r2SCAN+rVV10 predicts that MgAgBi (space group F-43m) has a modulus of rigidity (G) of 18 GPa and a Young's modulus of elasticity of 49 GPa.
r2SCAN, intrinsic part, bands filled at 300 K predicts that Ca3Ni4Ga4 (space group I-43m) has a collinear spin Hall conductivity from r2SCAN with spins parallel to the spin current of 0 ħ/e S/cm and a spin Hall conductivity (r2SCAN) of 249 ħ/e S/cm.
Boltzmann equation in r2SCAN, with Te's mass set to 79 gives BaTe<sub>3</sub> (barium tritelluride) (space group P-42<sub>1</sub>m) (temperature: 300, mass of: Te, mass: 79.0) a share of κ<sub>lat</sub> due to interband phonon tunnelling at 300 K (r2SCAN, Boltzmann equation, mass substitution on one element) of 12.12 %, a 4-phonon to total scattering rate ratio τ<sub>4ph</sub>⁻¹/τ<sub>tot</sub>⁻¹ for heat-carrying modes with one element's mass rescaled (phonon BTE, r2SCAN, 300 K) of 8.8 %, a κ-weighted median phonon MFP at 300 K with mass substitution on one element (Boltzmann transport, r2SCAN meta-GGA) of 12.4 nm, a r2SCAN phonon thermal conductivity in the a direction at 300 K from Boltzmann transport theory with one element's mass artificially altered of 0.64 W m⁻¹ K⁻¹, a b-axis lattice thermal conductivity at 300 K (BTE, r2SCAN) with the atomic mass of one element changed of 0.64 W m⁻¹ K⁻¹ and a phonon thermal conductivity in the c direction at 300 K from the BTE with r2SCAN force constants and one element assigned a different mass of 0.79 W m⁻¹ K⁻¹.
r2SCAN+rVV10 gives Zr6BI12 (space group R-3) a compression modulus of 22 GPa.
DFT-r2SCAN predicts that ErCoC (space group P4<sub>2</sub>/mmc) has a daylight transmittance at a film thickness of 10 nm of 29 %, a −ε<sub>1</sub>/ε<sub>2</sub> at 633 nm of 0.00, a R(633 nm) of 48 %, a difference in reflectivity between polarization directions at a wavelength of 633 nm of 12 points, an imaginary part of the interband dielectric function averaged over 800–2500 nm of 29.6 and a spectrally averaged (700–1350 nm) volume-normalised absorption of a small nanosphere in water of 5.3 μm² per μm³.
r2SCAN+rVV10 gives the (100) surface of C8N2F4 (space group C2) a surface formation energy of 0.1 J/m2.
DD-RSH-CAM with spin-orbit coupling predicts that NaCuZrSe<sub>3</sub> (space group Pnma) has a calculated electronic band gap of 1.3 eV. Experimentally, NaCuZrSe3 (Pnma) has a band gap of 1.0 eV (powder, diffuse reflectance).
DFT-r2SCAN gives Pu<sub>2</sub>Ga (space group P6<sub>3</sub>/mmc) an average volume per atom of 24 Å3/atom.